According to rev-vdW-DF2, N_{C} in TiNbAlC in P-6m2 (25% N-doped) has a density of electronic states g(E) within roughly 0.4 eV on either side of the Fermi level of 0.371 states/eV per atom.
At the HSE03 level, a slab cut parallel to the (001) plane of CsI (roughly 8 angstroms thick) shows an ionization potential of 6.01 eV.
According to PBE+D3(BJ), Fe substituting for Nb in NbWS3Se in P3m1 (1 in 4) (remark: doubtful) has a unit-cell edge length a of 3.213 Å, a unit cell dimension c of 12.18 Å, an avg. dopant–NN distance (6 neighbors) of 2.379 Å and a volume change per atom of -2.461 %.
At the PBEsol+U level, calcite-type CoCO3 (remark: not the ground state) shows a largest on-site spin moment of 2.722 μ_B.
At the r2SCAN+rVV10 level, a (101) slab of Ba3Sc2O6 in I4/mmm (d_slab = 4.0 Å) shows an ionization potential of 4.35 eV.
According to DFT (PBEsol), Zn4S3Te in P3m1 (remark: without LO-TO splitting) has a highest Γ-point phonon frequency of 335 cm-1.
According to PET-OMAD-S (machine-learned potential), B_{C} (site 1 of 2) in 4H-SiC (1 out of 16) has a substitution energy of 2.01 eV.
At the PET-MAD-S 1.6 (machine-learned potential) level, ZrAs2 in Pnma shows a V/N of 19.3 Å³/atom. Experimentally, it has a volume of 18.87 Å³/atom (diffraction).
According to DFT (LDA), SnGe5 in C2/m has a density of electronic states g(E) within roughly 0.4 eV on either side of the Fermi level of 0.070 states/eV per atom.
According to DFT (r2SCAN), HfMoCN in P3m1 has a density of electronic states g(E) within roughly 0.4 eV on either side of the Fermi level of 0.355 states/eV per atom.
According to DFT (PBE), the (100) surface of FeNiSi2 in P21 (8.9 Å film) (remark: doubtful) has a ⟨dNN⟩ of 2.318 Å, a geometric slab thickness excluding atomic radii of 7.278 Å and a minimum interatomic distance of 2.285 Å.
At the AM05 level, the (110) surface of CuSn4 in Ccce (11.4 Å film) shows a calculated energy gap of 0.00 eV.
According to DFT (PBE), neutral H_{i} in NaCl-type ScP (32-atom simulation cell, Sc-rich chemical potentials) has a formation enthalpy of 0.70 eV.
At the PBE+D3(BJ) level, a (10-10) slab of BaCu in P6_3/mmc (d_slab = 3.9 Å) (remark: doubtful) shows a density of electronic states g(E) within roughly 0.2 eV on either side of the Fermi level of 0.886 states/eV per atom.
According to DFT (PBE), MgZnTi2O6 in R3 has a mixing energy relative to ZnTiO3 and MgTiO3 in the R-3 structure of -2.639 meV per atom.
According to DFT (LDA), Tl3Cl2I in P-6m2 (remark: doubtful: it includes the strain energy of another functional's geometry) has an enthalpy of formation of -0.94 eV atom⁻¹.
According to DFT (PBE), neutral Li_{Y} in monoclinic LiYO2 in P2_1/c (supercell size: 32 atoms) has a calculated maximum gap around the Fermi energy of 4.192 eV and a calculated occupied-unoccupied gap of 0.000 eV.
According to DFT (PBEsol), CeAl2 in Fd-3m has a unit-cell edge length a of 7.864 Å. Experimentally, it has a = 8.055 Å (MgCu2 type (C15 Laves), powder, X-ray diffraction).
At the DFT (PBE) level, a (100) film of NaFeAs (about 8 Å thick (on the ordered crystal's own axes)) shows a unit-cell edge length a of 3.929 Å, a length of lattice vector b of 6.913 Å, a ⟨dNN⟩ of 2.518 Å and a thickness between the outermost atoms of 6.765 Å.
At the DFT (PBE) level, a (11-20) slab of SnSi5 in P3m1 (H-passivated thin film, t = 7.9 Å) shows a calculated energy gap of 1.18 eV.
At the HSE06@PBE level, neutral V_{Sn} in SnSi2O6 in C2 (supercell size: 36 atoms) (remark: doubtful) shows a calculated maximum gap around the Fermi energy of 2.670 eV.
According to PW91, a slab cut parallel to the (110) plane of AlN (roughly 11 angstroms thick) has an electron affinity of 2.95 eV.
According to SevenNet-0 (machine-learned potential), the (11-20) surface of In2PSb in R3m (8.9 Å film) has a surface energy per unit area of 0.32 J m-2.
According to vdW-DF, ordered Ga0.5Al0.5N in P3m1 has a calculated energy gap of 3.06 eV.